DFT results

Yb₆O₆SeS₂ (P3̄1m) was studied in r2SCAN, where its volume equals 15.6 Å³/atom.
Na₃VTe₄ (I4̄3m) was studied in r2SCAN, where its volume equals 31.0 Å³/atom.
Within SevenNet-l3i5 (machine-learned potential), MnNi6Hg (P4/mmm) is found to have a volume of 12.0 Å³/atom.
Experiment gives C20H14S2 (P21/c) at ambient pressure a volume of 10.11 Å³/atom (93 K, diffraction). Within r2SCAN+D3(BJ), C₂₀H₁₄S₂ (P2₁/c) (at 2 gigapascals) is found to have a volume of 8.8 Å³/atom.
ZrSiS₄ (I4₁/amd) was studied in HSE06, where its volume equals 21.0 Å³/atom.
In the lab, unstrained AgGaS2 (I-42d) shows a volume of 21.15 Å³/atom (diffraction). Within PBEsol, chalcopyrite AgGaS2 (I-42d) (-0.8% biaxial strain in the (110) plane) is found to have a volume of 20.7 Å³/atom.
Within PBEsol, AgCu₃Al₃ (I4mm) is found to have a volume of 13.6 Å³/atom.
PuTl₃ (Pm3̄m) was studied in r2SCAN, where its volume equals 27.1 Å³/atom.
Within vdW-DF3-opt2, MgSc₂Rh (P4/mmm) is found to have a volume of 19.7 Å³/atom.
Within MACE-MPA-0 (machine-learned potential), Pb3Cd2Se2Te3 (Immm) is found to have a volume of 30.8 Å³/atom.
Within r2SCAN, Cu₆Si (R3̄m) is found to have a volume of 11.6 Å³/atom.
Within r2SCAN, TaCoIr (Cmmm) is found to have a volume of 13.9 Å³/atom.
Cu₃Ni (P6₃/mmc) was studied in EAM (force field), where its volume equals 11.8 Å³/atom.
Experimentally, C6H8N2O2 (P21/c) at ambient pressure has a volume of 9.13 Å³/atom (100 K, diffraction). Within r2SCAN+D3(BJ), C₆H₈N₂O₂ (P2₁/c) (at 1.5 gigapascals) is found to have a volume of 7.8 Å³/atom.
Ag2Ir5 (I4/mmm) was studied in r2SCAN+rVV10, where its volume equals 14.8 Å³/atom.
Within PET-MAD-S 1.6 (machine-learned potential), Pt₂ZnGe₂ (P3̄m1) (at 8 gigapascals) is found to have a volume of 16.0 Å³/atom.
Within PET-OMat-S (machine-learned potential), CeLi₂In (P4/mmm) (ordered, space group P4/mmm, 67% unlike pairs) is found to have a volume of 22.2 Å³/atom.
Within r2SCAN, Rb₂K₂AgAuP₂ (Pm) is found to have a volume of 29.7 Å³/atom.
Within r2SCAN, TiIrCuAl₅ (P3m1) (+1% biaxial strain parallel to (0001)) is found to have a volume of 15.5 Å³/atom.
Within SevenNet-l3i5 (machine-learned potential), Au₄In₃Sb₃ (P3m1) (-1% biaxial strain parallel to (0001)) is found to have a volume of 24.8 Å³/atom.
C₈H₂₆B₂N₄ (P1̄) was studied in rVV10, where its volume equals 7.4 Å³/atom.
Within CHGNet 0.3.0+D3(BJ) (machine-learned potential), Ag₂ZrWO₆ (R3) is found to have a volume of 13.8 Å³/atom.
Nb₂Mn₃Mo (R3̄m) was studied in r2SCAN (remark: doubtful), where its volume equals 14.7 Å³/atom.
Within r2SCAN, TaW₄Cr₄ (I4/mmm) is found to have a volume of 14.2 Å³/atom.
Within r2SCAN, Sr2ZrHfO6 (Fm-3m) is found to have a volume of 14.1 Å³/atom.
Within PET-OMat-S (machine-learned potential), ZrIrCuAl (P4₂/mmc) is found to have a volume of 15.9 Å³/atom.
Hf₅C₄As (Immm) was studied in GAM, where its volume equals 13.8 Å³/atom.
Within PBEsol, La₂PtLi (Pmc2₁) is found to have a volume of 25.3 Å³/atom.
Ru₆CoNi₃ (P4mm) (-2.4% biaxial strain parallel to (001)) was studied in PET-OMat-S (machine-learned potential), where its volume equals 12.4 Å³/atom.
Al₂NbB₄ (Immm) was studied in PET-MAD-S 1.6 (machine-learned potential), where its volume equals 9.3 Å³/atom.
Within r2SCAN+rVV10, SrPbZr₃O₈ (Cm) is found to have a volume of 15.4 Å³/atom.
Within PBEsol, Cd5Zn2Te7 (R3m) is found to have a volume of 32.5 Å³/atom.